Calculated properties

formula; space group; theory; remark; result; lab value
InOBr; Pmmn; r2SCAN+rVV10; -; "r2SCAN phonon thermal conductivity in the a direction at room temperature from Boltzmann transport theory 6.94 W/(m·K); r2SCAN lattice thermal conductivity κL in the b direction at room temperature from the phonon Boltzmann equation 6.72 W/(m·K); κL,c(300 K) from DFT (r2SCAN) + phonon BTE 0.66 W/(m·K); Λ50 at room temperature (phonon BTE, r2SCAN) 12.6 nm; isotope-pure κph at room temperature, averaged over directions (BTE, r2SCAN) 4.80 W/(m·K); proportion of heat-carrying phonon scattering due to four-phonon interactions in an r2SCAN BTE calculation at room temperature 23.4 %"; -
Bi1 Lu1 S3; R3c, #161; r2SCAN meta-GGA; -; "r2SCAN phonon thermal conductivity in the a direction at room temperature from Boltzmann transport theory 2.25 W/(m·K); r2SCAN lattice thermal conductivity κL in the b direction at room temperature from the phonon Boltzmann equation 2.25 W/(m·K); κL,c(300 K) from DFT (r2SCAN) + phonon BTE 2.68 W/(m·K); Λ50 at room temperature (phonon BTE, r2SCAN) 37.6 nm; isotope-pure κph at room temperature, averaged over directions (BTE, r2SCAN) 2.40 W/(m·K); proportion of heat-carrying phonon scattering due to four-phonon interactions in an r2SCAN BTE calculation at room temperature 10.1 %"; -
B1 Ca3 O3 P1; P6₃/mmc, #194; r2SCAN meta-GGA; -; "r2SCAN phonon thermal conductivity in the a direction at room temperature from Boltzmann transport theory 3.19 W/(m·K); r2SCAN lattice thermal conductivity κL in the b direction at room temperature from the phonon Boltzmann equation 3.19 W/(m·K); κL,c(300 K) from DFT (r2SCAN) + phonon BTE 3.64 W/(m·K); Λ50 at room temperature (phonon BTE, r2SCAN) 14.9 nm; isotope-pure κph at room temperature, averaged over directions (BTE, r2SCAN) 3.39 W/(m·K); proportion of heat-carrying phonon scattering due to four-phonon interactions in an r2SCAN BTE calculation at room temperature 11.2 %"; -
MgZn3O4; Cm; r2SCAN meta-GGA; -; "r2SCAN phonon thermal conductivity in the a direction at room temperature from Boltzmann transport theory 26.64 W/(m·K); r2SCAN lattice thermal conductivity κL in the b direction at room temperature from the phonon Boltzmann equation 31.93 W/(m·K); κL,c(300 K) from DFT (r2SCAN) + phonon BTE 26.33 W/(m·K); Λ50 at room temperature (phonon BTE, r2SCAN) 117.6 nm; isotope-pure κph at room temperature, averaged over directions (BTE, r2SCAN) 30.51 W/(m·K); proportion of heat-carrying phonon scattering due to four-phonon interactions in an r2SCAN BTE calculation at room temperature 8.4 %"; -
Cu1 Er2 Ge4 O12; P1̄, #2; r2SCAN meta-GGA; without scattering by spins; "r2SCAN phonon thermal conductivity in the a direction at room temperature from Boltzmann transport theory 4.08 W/(m·K); r2SCAN lattice thermal conductivity κL in the b direction at room temperature from the phonon Boltzmann equation 4.27 W/(m·K); κL,c(300 K) from DFT (r2SCAN) + phonon BTE 3.89 W/(m·K); isotope-pure κph at room temperature, averaged over directions (BTE, r2SCAN) 4.27 W/(m·K); κL along the highest-κ direction at room temperature (r2SCAN, BTE) 4.85 W/(m·K)"; -
Al1 F4 K1; P2₁/m, #11; r2SCAN meta-GGA; -; "r2SCAN phonon thermal conductivity in the a direction at room temperature from Boltzmann transport theory 1.72 W/(m·K); r2SCAN lattice thermal conductivity κL in the b direction at room temperature from the phonon Boltzmann equation 5.09 W/(m·K); κL,c(300 K) from DFT (r2SCAN) + phonon BTE 4.14 W/(m·K); Λ50 at room temperature (phonon BTE, r2SCAN) 3.3 nm; isotope-pure κph at room temperature, averaged over directions (BTE, r2SCAN) 3.58 W/(m·K); proportion of heat-carrying phonon scattering due to four-phonon interactions in an r2SCAN BTE calculation at room temperature 14.6 %"; -
Mg1 O3 Zr1; R3c, #161; r2SCAN meta-GGA; -; "r2SCAN phonon thermal conductivity in the a direction at room temperature from Boltzmann transport theory 10.27 W/(m·K); r2SCAN lattice thermal conductivity κL in the b direction at room temperature from the phonon Boltzmann equation 10.27 W/(m·K); κL,c(300 K) from DFT (r2SCAN) + phonon BTE 11.26 W/(m·K); Λ50 at room temperature (phonon BTE, r2SCAN) 50.5 nm; isotope-pure κph at room temperature, averaged over directions (BTE, r2SCAN) 10.75 W/(m·K); proportion of heat-carrying phonon scattering due to four-phonon interactions in an r2SCAN BTE calculation at room temperature 3.3 %"; -
Ca2 O8 V3; C2/m, #12; r2SCAN meta-GGA; without scattering by spins; "r2SCAN phonon thermal conductivity in the a direction at room temperature from Boltzmann transport theory 4.41 W/(m·K); r2SCAN lattice thermal conductivity κL in the b direction at room temperature from the phonon Boltzmann equation 4.30 W/(m·K); κL,c(300 K) from DFT (r2SCAN) + phonon BTE 5.15 W/(m·K); isotope-pure κph at room temperature, averaged over directions (BTE, r2SCAN) 4.68 W/(m·K); κL along the highest-κ direction at room temperature (r2SCAN, BTE) 5.30 W/(m·K)"; -
stannite CuZn₂InSe₄; -; r2SCAN meta-GGA; -; "r2SCAN phonon thermal conductivity in the a direction at room temperature from Boltzmann transport theory 8.23 W/(m·K); r2SCAN lattice thermal conductivity κL in the b direction at room temperature from the phonon Boltzmann equation 8.23 W/(m·K); κL,c(300 K) from DFT (r2SCAN) + phonon BTE 8.28 W/(m·K); Λ50 at room temperature (phonon BTE, r2SCAN) 120.8 nm; isotope-pure κph at room temperature, averaged over directions (BTE, r2SCAN) 8.35 W/(m·K); proportion of heat-carrying phonon scattering due to four-phonon interactions in an r2SCAN BTE calculation at room temperature 14.6 %"; -
B1 Nd1 O5 Si1; P3₁, #144; r2SCAN meta-GGA; -; "r2SCAN phonon thermal conductivity in the a direction at room temperature from Boltzmann transport theory 3.78 W/(m·K); r2SCAN lattice thermal conductivity κL in the b direction at room temperature from the phonon Boltzmann equation 3.78 W/(m·K); κL,c(300 K) from DFT (r2SCAN) + phonon BTE 6.12 W/(m·K); Λ50 at room temperature (phonon BTE, r2SCAN) 51.7 nm; isotope-pure κph at room temperature, averaged over directions (BTE, r2SCAN) 4.61 W/(m·K); proportion of heat-carrying phonon scattering due to four-phonon interactions in an r2SCAN BTE calculation at room temperature 5.1 %"; -
orthorhombic MgSiN₂; Pna2₁, #33; r2SCAN meta-GGA; -; "r2SCAN phonon thermal conductivity in the a direction at room temperature from Boltzmann transport theory 53.59 W/(m·K); r2SCAN lattice thermal conductivity κL in the b direction at room temperature from the phonon Boltzmann equation 60.82 W/(m·K); κL,c(300 K) from DFT (r2SCAN) + phonon BTE 60.26 W/(m·K); Λ50 at room temperature (phonon BTE, r2SCAN) 215.4 nm; isotope-pure κph at room temperature, averaged over directions (BTE, r2SCAN) 60.93 W/(m·K); proportion of heat-carrying phonon scattering due to four-phonon interactions in an r2SCAN BTE calculation at room temperature 2.1 %"; thermal conductivity = 21.9 W/(m K) (ceramic), thermal conductivity = 23 W/(m K) (polycrystal, 300 K)
dolomite-type SrSn(BO3)2; R-3; r2SCAN meta-GGA; -; "r2SCAN phonon thermal conductivity in the a direction at room temperature from Boltzmann transport theory 8.78 W/(m·K); r2SCAN lattice thermal conductivity κL in the b direction at room temperature from the phonon Boltzmann equation 8.78 W/(m·K); κL,c(300 K) from DFT (r2SCAN) + phonon BTE 5.23 W/(m·K); Λ50 at room temperature (phonon BTE, r2SCAN) 41.3 nm; isotope-pure κph at room temperature, averaged over directions (BTE, r2SCAN) 7.70 W/(m·K); proportion of heat-carrying phonon scattering due to four-phonon interactions in an r2SCAN BTE calculation at room temperature 6.9 %"; -
Be2 Cu1 Ga1 Te4; I4̄2m, #121; r2SCAN meta-GGA; -; "r2SCAN phonon thermal conductivity in the a direction at room temperature from Boltzmann transport theory 20.95 W/(m·K); r2SCAN lattice thermal conductivity κL in the b direction at room temperature from the phonon Boltzmann equation 20.95 W/(m·K); κL,c(300 K) from DFT (r2SCAN) + phonon BTE 17.53 W/(m·K); Λ50 at room temperature (phonon BTE, r2SCAN) 157.6 nm; isotope-pure κph at room temperature, averaged over directions (BTE, r2SCAN) 21.00 W/(m·K); proportion of heat-carrying phonon scattering due to four-phonon interactions in an r2SCAN BTE calculation at room temperature 10.4 %"; -
Be1 P4 Si2 Zn1; I4̄, #82; r2SCAN meta-GGA; -; "r2SCAN phonon thermal conductivity in the a direction at room temperature from Boltzmann transport theory 40.59 W/(m·K); r2SCAN lattice thermal conductivity κL in the b direction at room temperature from the phonon Boltzmann equation 40.59 W/(m·K); κL,c(300 K) from DFT (r2SCAN) + phonon BTE 37.61 W/(m·K); Λ50 at room temperature (phonon BTE, r2SCAN) 501.9 nm; isotope-pure κph at room temperature, averaged over directions (BTE, r2SCAN) 42.39 W/(m·K); proportion of heat-carrying phonon scattering due to four-phonon interactions in an r2SCAN BTE calculation at room temperature 4.7 %"; -
La6 Mo1 O12; R3̄, #148; r2SCAN meta-GGA; -; "r2SCAN phonon thermal conductivity in the a direction at room temperature from Boltzmann transport theory 2.71 W/(m·K); r2SCAN lattice thermal conductivity κL in the b direction at room temperature from the phonon Boltzmann equation 2.71 W/(m·K); κL,c(300 K) from DFT (r2SCAN) + phonon BTE 3.50 W/(m·K); Λ50 at room temperature (phonon BTE, r2SCAN) 34.2 nm; isotope-pure κph at room temperature, averaged over directions (BTE, r2SCAN) 2.98 W/(m·K); proportion of heat-carrying phonon scattering due to four-phonon interactions in an r2SCAN BTE calculation at room temperature 5.1 %"; -
Ca1 O4 S1; P6₂22, #180; r2SCAN+rVV10; -; "r2SCAN phonon thermal conductivity in the a direction at room temperature from Boltzmann transport theory 2.37 W/(m·K); r2SCAN lattice thermal conductivity κL in the b direction at room temperature from the phonon Boltzmann equation 2.37 W/(m·K); κL,c(300 K) from DFT (r2SCAN) + phonon BTE 3.88 W/(m·K); Λ50 at room temperature (phonon BTE, r2SCAN) 15.5 nm; isotope-pure κph at room temperature, averaged over directions (BTE, r2SCAN) 2.89 W/(m·K); proportion of heat-carrying phonon scattering due to four-phonon interactions in an r2SCAN BTE calculation at room temperature 17.7 %"; Ca1 O4 S1 (anhydrite, Cmcm): thermal conductivity = 4.76 W/(m K) (polycrystal, 298 K, average over crystal orientations), thermal conductivity = 4.76 W/(m K) (polycrystal, 298 K)